Computed values

La(SeO4)Br (C2/m)
functional: evGW0
computed band gap E_g: 6.38 eV

KBiS2 (Fd-3m)
functional: DFT (PBE)
computed band gap E_g: 1.64 eV
experimental value: KBiS2 (R-3m): band gap 1.55 eV (powder, diffuse reflectance)

Ag2CrO4 (Fd-3m)
functional: HSE06 hybrid DFT
computed band gap E_g: 2.49 eV
experimental value: Ag2CrO4 (orthorhombic, Pnma): band gap 1.76 eV (powder, UV-vis diffuse reflectance)

HfOSe (P2_13)
functional: HSE06 hybrid DFT
computed band gap E_g: 3.41 eV

RbAuS (Pmma)
functional: r2SCAN meta-GGA
computed band gap E_g: 1.74 eV

Sr2InSbO6 (P21/c)
functional: HSE06 hybrid DFT
computed band gap E_g: 3.63 eV
experimental value: band gap 4.2 eV (powder, diffuse reflectance)

K2Ag3InTe4 (P4_2/mcm)
functional: HSEsol
computed band gap E_g: 1.15 eV

Tl2CdGeTe4 (I-42m)
functional: HSE06 hybrid DFT
computed band gap E_g: 0.71 eV